Computed values

Sn₅Bi₂I₁₀ (P3̄m1, #164) by r2SCAN+rVV10 → volume 40.3 Å³/atom
MoGaGdO₆ (P2₁, #4) by r2SCAN → volume 12.1 Å³/atom
ordered Na₀.₂₅Li₀.₇₅Cl (Cmmm, #65) by HSEsol → volume 17.6 Å³/atom
NiSr₂PoO₆ (C2/m, #12) by r2SCAN+U → volume 13.2 Å³/atom
NaZnSb (sodium zinc antimonide) (P4/nmm, #129) by PBE → volume 25.0 Å³/atom; vs experiment: volume = 24.61 Å³/atom (diffraction)
TiTl₂O₃ (Pnma, #62) by r2SCAN → volume 19.3 Å³/atom
BiBeI4 (P422) by r2SCAN+rVV10 → volume 38.0 Å³/atom
RbFeO₂ (rubidium ferrite) (Pna2₁, #33) by r2SCAN+U+rVV10 → volume 16.9 Å³/atom; vs experiment: RbFeO2 (Pbca): volume = 16.86 Å³/atom (298 K, diffraction)
LaIrIn2 (Cmcm) by r2SCAN → volume 23.4 Å³/atom
hexagonal RuZrAs by r2SCAN → volume 16.4 Å³/atom
Ga₂Rh₃V (P3̄m1, #164) by PBE → volume 14.0 Å³/atom
RhLaSi (P4/nmm, #129) by r2SCAN → volume 22.1 Å³/atom
WScGdO₆ (P2/c, #13) by r2SCAN+U → volume 12.1 Å³/atom
GaFeCuO₄ (C2/c, #15) by r2SCAN → volume 10.4 Å³/atom
MnPtAl (P63/mmc) by r2SCAN → volume 14.9 Å³/atom
honeycomb lithium iridate by r2SCAN → volume 8.9 Å³/atom
In₂Au₃PtDy₂ (Pn3̄m, #224) by PBE → volume 21.0 Å³/atom
Nb₃KTe₆ (P6̄2m, #189) by r2SCAN+rVV10 → volume 32.8 Å³/atom
AlNaTe₂ (I4/mcm, #140) by PBE → volume 29.7 Å³/atom
VCdCuO₄ (Cmcm, #63) by r2SCAN → volume 12.5 Å³/atom; vs experiment: volume = 12.72 Å³/atom (diffraction)
TiMnCsBr₆ (P3m1, #156) by r2SCAN+U+rVV10 → volume 34.7 Å³/atom
TcZr₄B₂As (I4/mcm, #140) by r2SCAN → volume 15.9 Å³/atom
LaCoO₃ (lanthanum cobaltite) (P1̄, #2) by r2SCANh → volume 11.3 Å³/atom; vs experiment: LaCoO3 (Pm-3m): volume = 11.15 Å³/atom (diffraction)
ThBiTe (P4/nmm, #129) by r2SCAN+rVV10 → volume 31.1 Å³/atom
OsCsCl₆ (R3̄, #148) by r2SCAN+rVV10 → volume 27.2 Å³/atom
K₂EuC₂O₆ (R3̄m, #166) by r2SCAN → volume 14.8 Å³/atom
NiK₂O₂ (I4/mmm, #139) by PBE → volume 20.7 Å³/atom; vs experiment: volume = 20.06 Å³/atom (diffraction)
4H-strontium manganite (P6₃/mmc, #194) by PBE → volume 11.8 Å³/atom; vs experiment: volume = 11.64 Å³/atom (diffraction)
CrMnCuO₆ (P1̄, #2) by r2SCAN+U → volume 11.7 Å³/atom
CuAg₂O₂ (Immm, #71) by HSE06 → volume 13.6 Å³/atom
VO(AsO4) (Cc), no spin by r2SCAN → volume 13.1 Å³/atom; vs experiment: VO(AsO4) (P21/c): volume = 11.92 Å³/atom (298 K, diffraction)
CoAgF₃ (Imma, #74) by r2SCAN+U → volume 12.6 Å³/atom